Simulation summary

rock-salt SrTe (Fm-3m) | HSE03 | computed band gap 2.21 eV; vs experimental value: smallest direct gap 3.6 eV (optical spectroscopy)